DFT results

orthorhombic ZrTi$_{2}$Si$_{2}$Ge (Cmmm), under 15 GPa pressure by r2SCAN+rVV10 => cell volume per atom 15 A^3/atom
tetragonal perovskite PbVO$_{3}$, ferromagnetically ordered by DFT (r2SCAN) => computed E$_{gap}$ 0.3 eV
TiWO5 (Pmc21), -2% biaxial strain in the (001) plane by DFT-PBE (remark: doubtful) => CBM effective mass 1.00 mₑ
InGa2Al2P5 (Cm), on the lattice of InGa2Al2As5 by HSE06@PBE => computed E$_{gap}$ 1.9 eV
hexagonal Tl (thallium) (P6$_{3}$/mmc) by SevenNet-0 (machine-learned potential) => wavenumber of the lowest-lying optical phonon at the Brillouin zone centre (negative if imaginary) 10.21 1/cm
orthorhombic ZrSi$_{2}$ (zirconium disilicide) (Cmcm) by r2SCAN+rVV10 => density of states N(E) averaged over approximately E$_{F}$ ± 0.2 eV 0.207 states/eV per atom
hexagonal dicobalt germanide by DFT-PBE => cell volume per atom 12 A^3/atom
monoclinic ordered W$_{0.5}$Mo$_{0.5}$Se$_{2}$ (C2/m), [010] axis strained uniaxially by -4.5% by GFN1-xTB (tight binding) => cell volume per atom 19 A^3/atom
TaVW2S8 (Pmm2) by DFT (r2SCAN) => density of states N(E) averaged over approximately E$_{F}$ ± 0.4 eV 0.160 states/eV per atom, spin polarization near the Fermi level -32.61 %, largest single-site spin moment (m$_{max}$) 1.241 Bohr magnetons
zinc-blende aluminum phosphide (F$\bar{4}$3m) by PET-OMAD-S+D3(BJ) (machine-learned potential) => cell volume per atom 20 A^3/atom
tetragonal Cs$_{2}$PbSnCl$_{6}$ (P4/mmm) by SCAN (remark: doubtful: it includes the strain energy of another functional's geometry) => enthalpy of formation -1.7 eV atom⁻¹
orthorhombic SrH$_{4}$O$_{3}$ (Pmc2$_{1}$), +0.8% isotropic strain within the (100) plane by optB88-vdW => computed E$_{gap}$ 4.4 eV
tetragonal germanium dioxide, initial symmetry Pnnm by DFT (LDA) => computed E$_{gap}$ 1.7 eV [lab value: optical gap 5.35 eV (rutile, direct-allowed transition)]
Cs2Cr2V2O9 (P1) by DFT (r2SCAN) => total magnetic moment per atom 0.4 μ_B/atom
anti-Ruddlesden–Popper Ba$_{4}$As$_{2}$O, +0.8% isotropic strain within the (100) plane by DFT-PBEsol => CBM effective mass 0.20 mₑ
27R-silicon carbide (R3m), [1$\bar{1}$00] axis strained uniaxially by +2.4% by Tersoff (force field) => cell volume per atom 10 A^3/atom [lab value: unstrained SiC (27-layer polytype, R3m): volume 10.34 Å³/atom (diffraction)]
cubic Ba$_{2}$HfZrO$_{6}$ (Fm$\bar{3}$m), [110] axis strained uniaxially by -1.5% by PET-OMAD-S+D3(BJ) (machine-learned potential) => E(ε) − E(0) 2.400 meV/atom, σ (uniaxial, tension positive) -3.632 GPa
P$_{2}$Te$_{2}$S, two-dimensional (2D) nanosheet by DFT-PBE => ⟨d$_{NN}$⟩ 2.658 Å, separation of the outermost nuclei along the surface normal 6.120 Å, unit-cell parameter a 3.776 Å, average P-site bond length (6 nearest neighbors) 2.664 Å
trigonal BaSn$_{2}$Bi$_{2}$ (P$\bar{3}$m1) by LAK => cell volume per atom 41 A^3/atom
monoclinic WMoSSe$_{3}$ (Cm), -1.6% isotropic strain within the (100) plane by GFN1-xTB (tight binding) => reciprocal of the direction-averaged inverse hole effective mass 1.462 mₑ
simple cubic antimony, under 1 GPa pressure by LAK => density of states N(E) averaged over approximately E$_{F}$ ± 0.2 eV 0.469 states/eV per atom, ⟨v$_{F}$⟩ 16.00 10⁵ m/s
tetragonal KNaAl$_{2}$Te$_{4}$ (I422), [001] axis strained uniaxially by +3% by rev-vdW-DF2 => E(ε) − E(0) 5.376 meV/atom, σ (uniaxial, tension positive) 1.920 GPa
α-molybdenum digermanide, [001] axis strained uniaxially by +3% by DFT-PBE => cell volume per atom 16 A^3/atom [lab value: unstrained MoGe2 (Pnma): volume 15.65 Å³/atom (diffraction)]
CaPbZr2O6 (P4/mmm) by DFT-PBEsol => cell volume per atom 14 A^3/atom